Ti2Rh (space group I4/mmm), In substituting for Rh, 20% In; DFT-r2SCAN; density of states within about 0.4 eV of the Fermi energy 0.624 states/eV per atom
Hf3ZrS5Te3 (space group P3m1), antimony-on-tellurium substitution (site 3 of 3), sublattice concentration 1/12; r2SCAN+D3(BJ); density of states within about 0.4 eV of the Fermi energy 0.190 states/eV per atom
Pd5Cu4 (space group I4/mmm), (101)-oriented surface, slab thickness = 10.1 Å; DFT-r2SCAN; surface formation energy 1.76 J/m2
Sn2SiSe2S2 (space group Cm); DFT-PBEsol; formation energy -0.45 eV/atom
Hf3Ge2 (space group P4/mbm), strontium-on-hafnium substitution (4-fold site), sublattice concentration 1/18; DFT-r2SCAN; density of states within about 0.4 eV of the Fermi energy 0.575 states/eV per atom
Ba2Pt6AlP (space group R-3m), (11-20)-oriented surface, slab thickness = 13.1 Å; SOGGA; vacuum work function 4.30 eV
WO2 (space group Fm-3m), scandium-on-tungsten substitution, sublattice concentration 1/8; r2SCAN+SOC; density of states within about 0.4 eV of the Fermi energy 1.037 states/eV per atom
Cd3Zn3SSe5 (space group P3m1), neutral cadmium vacancy (site 3 of 3), 36-atom supercell; DD-RSH-CAM (remark: doubtful: the moment doesn't fit the electron count, so bands are partly filled on this k-mesh); calculated largest Eg near the Fermi energy 1.049 eV; calculated E_gap (HOMO-LUMO) 0.000 eV; total spin magnetic moment of the cell 0.500 μB; largest single-site spin moment (m_max) 0.070 μB
ordered Pb4Se1.5S1.5 (space group C2/m); DFT-HSE06; calculated bandgap energy 0.00 eV
Ag2InBS4 (space group I-4), (100)-oriented surface, slab thickness = 13.9 Å; SevenNet-l3i5 (machine-learned potential); surface formation energy 0.46 J/m2
Ru5Rh7 (space group P2/m), neutral Ru vacancy (next to 6 Rh and 6 Ru), 24-atom cell, Ru-rich; DFT-PBEsol; defect formation energy 2.58 eV
BaPdSn (space group P213), (001)-oriented surface, slab thickness = 3.5 Å; DFT-r2SCAN (remark: doubtful); density of states within about 0.2 eV of the Fermi energy 0.787 states/eV per atom
YRhZn, (10-10)-oriented slab, slab thickness of about 12 Å, indexed in the ordered cell, Rh atoms nearest the surface replaced with Co; DFT-PBEsol; vacuum work function 3.11 eV
BiCrS3 (space group P-1), lead-on-bismuth substitution, sublattice concentration 1/6; r2SCAN+rVV10 (remark: doubtful: the moment doesn't fit the electron count, so bands are partly filled on this k-mesh); total spin magnetic moment of the cell 17.33 μB; largest single-site spin moment (m_max) 2.942 μB
Hf2Zr4CN5 (space group Pmmm), arsenic-on-nitrogen substitution (site 1 of 3), sublattice concentration 1/20; SevenNet-l3i5 (machine-learned potential); substitution energy 3.97 eV
Zr3O (space group P6322), molybdenum-on-zirconium substitution, sublattice concentration 1/18; DFT-PBEsol; density of states within about 0.4 eV of the Fermi energy 0.685 states/eV per atom
RbUO3 (space group Pm-3m); DFT-PBEsol; a 4.311 Å; vs observed: a = 4.322 Å (powder, diffraction)
TaNbW2 (space group Fm-3m), (110) surface, 6.8 Å film; HISS; calculated bandgap energy 0.00 eV
CaCoF4 (space group I41/a); DFT-PBEsol; magnetization M 0.50 μB per atom
HfTi2C2N (space group I4mm), neutral carbon vacancy (next to 4 Hf and 2 Ti), 30-atom supercell; DFT-HSE06; density of states within about 0.4 eV of the Fermi energy 0.211 states/eV per atom
Fr2Se, (110)-oriented slab, thickness t ≈ 15 Å; DFT-HSE06; IP 3.50 eV
BaIr2As2 (space group I4/mmm); DFT (LDA) (remark: doubtful: it includes the strain energy of another functional's geometry); formation energy -0.66 eV/atom
Cu2CdSiS3Se (space group Cm), (010)-oriented surface, slab thickness = 11.6 Å; HISS; IP 6.81 eV
La3Ni2Si3 (space group Cmcm), (001)-oriented surface, slab thickness = 7.6 Å; DFT (LDA); vacuum work function 3.95 eV
Mg6In2Ga (space group P-62m), (10-10)-oriented surface, slab thickness = 20.8 Å; DFT (LDA) (remark: doubtful: the k-mesh, or the interpolation on it, may be too coarse); density of states within about 0.2 eV of the Fermi energy 0.307 states/eV per atom
SrMgZn (space group P31m), neutral native magnesium interstitial, 27-atom supercell; DFT-r2SCAN; largest atomic shift in the host crystal 0.860 Å
GaB2P2Sb (space group P3m1), (11-20)-oriented surface, slab thickness = 7.2 Å; r2SCAN+D4 (remark: doubtful: it includes the strain energy of another functional's geometry); surface formation energy 0.99 J/m2
ordered Cd0.2Hg0.8Te (space group Imm2); Stillinger-Weber (force field); atomic volume 33.8 Å³ per atom
PtAu3 (space group P-6m2), (11-20) surface, 8.4 Å film; SCAN+rVV10 (remark: doubtful); density of states within about 0.2 eV of the Fermi energy 0.393 states/eV per atom
ordered ZrIn0.5Al0.5 (space group I-4m2), cadmium-on-indium substitution, with 20% cadmium; DFT-PBEsol; density of states within about 0.4 eV of the Fermi energy 0.681 states/eV per atom
Ni3Fe (space group P63/mmc), manganese-on-iron substitution, sublattice concentration 1/6; HSE12; density of states within about 0.4 eV of the Fermi energy 0.173 states/eV per atom; spin polarization near the Fermi level 13.79 %; total spin magnetic moment of the cell 35.69 μB; largest single-site spin moment (m_max) 3.974 μB
MgYAl (space group P31m); DFT-PBEsol; density of states within about 0.4 eV of the Fermi energy 0.402 states/eV per atom